Simulation summary

- alpha-tungsten(VI) oxide (P4/nmm): LDA polycrystalline transverse sound velocity 3.878 km s⁻¹, Debye characteristic temperature from elastic data 538.1 K [measured: WO3 (phase not stated): Debye temperature = 380 K (1 to 55 K, calorimetric, heat capacity)]
- LaYAl2O6 (R32), -1% uniaxial strain along [0001]: r2SCAN unit-cell edge length a 5.327 Å, cell parameter along the c axis 12.77 Å, mass per unit volume 5.997 g/cc, mean nearest-neighbour (NN) spacing 1.986 Å, minimum first-shell coordination distance d_min of Al 1.885 Å, d_max from Al to its first coordination shell 1.907 Å
- Ta2CAl (R-3m): r2SCAN density of states N(E) averaged over approximately EF ± 0.2 eV 0.646 states/eV per atom, mean Fermi velocity ⟨vF⟩ 4.220 10⁵ m/s
- antifluorite Li2S (Fm-3m), +1% biaxial strain in the (001) plane: CHGNet 0.3.0+D3(BJ) (machine-learned potential) atomic volume 14 Å³ per atom [measured: unstrained Li2S (Fm-3m): volume = 15.62 Å³/atom (diffraction)]
- NbTe2, sheet: r2SCAN lowest ω_opt(Γ) (< 0 if imaginary) 95.03 1/cm
- Ni3Fe (R-3m): LDA magnetization M 1.0 μ_B/atom [measured: Ni3Fe (Cu3Au type, Pm-3m): saturation moment per atom = 1.2 μB (ordered, approximate)]
- Zr2CN (R-3m): PBE density of states N(E) averaged over approximately EF ± 0.2 eV 0.256 states/eV per atom, mean Fermi velocity ⟨vF⟩ 8.060 10⁵ m/s
- Cu2ScGaO4 (P-3m1): PBE average electron effective mass 0.48 m_0
- GaB2Sb2P (Amm2): r2SCAN+rVV10 density of states N(E) averaged over approximately EF ± 0.4 eV 0.276 states/eV per atom
- AgCoZr2F11 (P-1): PBE+U unit-cell edge length a 5.790 Å, cell length b 5.836 Å, cell parameter along the c axis 7.856 Å
- TaNbC2 (Cm), -3% uniaxial strain along [100]: PBE unit-cell edge length a 10.20 Å, cell length b 3.203 Å, cell parameter along the c axis 8.932 Å, mass per unit volume 11.15 g/cc, mean nearest-neighbour (NN) spacing 2.221 Å, minimum first-shell coordination distance d_min of C 2.215 Å
- rhombohedral iron(III) fluoride: PBEsol+U magnetization M 0.0 μ_B/atom